Computed values

BiCoO$_{3}$ (space group Pnma, No. 62); a Pourbaix diagram (r2SCAN+U, with tabulated energies of ions and oxides); maximum fraction of atoms other than O and H dissolved or released as gas at pH 14 between 0.6 and 1.5 V 100 %; volume of oxygen-bearing solid products relative to the original volume at the maximum Pourbaix decomposition energy (pH 14, 0.6 to 1.5 V) 1.2; worst-case Pourbaix instability (pH = 14, E = 0.6 to 1.5 V) 0.14 eV/atom